DFT results

crystal	space group	method	remark	highest zone-center phonon frequency [cm-1]	experimental value
tungsten tetrachloride oxide (WOCl₄)	#79	B3LYP	it relaxed far from the starting structure; without LO-TO splitting	891	-
cubic strontium difluoride	#225	r²SCAN+rVV10	without LO-TO splitting	295	highest zone-centre phonon = 383 cm⁻¹ (fluorite, 300 K)
wurtzite cadmium monosulfide	#186	optB86b-vdW	without LO-TO splitting	290	CdS (F-43m): highest zone-centre phonon = 246 cm⁻¹ (film, 4.1 nm, 100 K, in situ resonant Raman)
type-a potassium trifluorocuprate(II)	-	AM05	without LO-TO splitting	464	-
dodecacalcium hepta-aluminate (Ca₁₂Al₁₄O₃₃)	#82	PET-MAD, harmonic, on a structure that the potential relaxed and DFT didn't	without LO-TO splitting	926	-
calcite-type iron(III) borate	-	optB86b-vdW	without LO-TO splitting	1157	-
caesium hexafluorohafnate (Cs₂HfF₆)	#164	LAK	without LO-TO splitting	592	-
spinel zinc iron oxide	-	BLYP	without LO-TO splitting	575	highest zone-centre phonon = 647 cm⁻¹ (spinel, 300 K, Raman spectroscopy)
AlSb	F-43m	PET-OMat, harmonic, on a structure that the potential relaxed and DFT didn't	without LO-TO splitting	304	highest zone-centre phonon = 319 cm⁻¹ (infrared reststrahlen reflectivity)
zinc blende boron nitride	-	vdW-DF-cx	without LO-TO splitting	1034	highest zone-centre phonon = 1056 cm⁻¹ (zinc blende (cubic), Raman scattering)
rock-salt EuSe	Fm-3m	PBE+D3	without LO-TO splitting	148	zone-centre TO phonon = 130 cm⁻¹ (cubic, 4.2 K, Raman scattering)
galena (PbS)	Fm-3m	DFT-HSE06	without LO-TO splitting	38	highest zone-centre phonon = 65.04 cm⁻¹ (300 K, zone-centre TO phonon)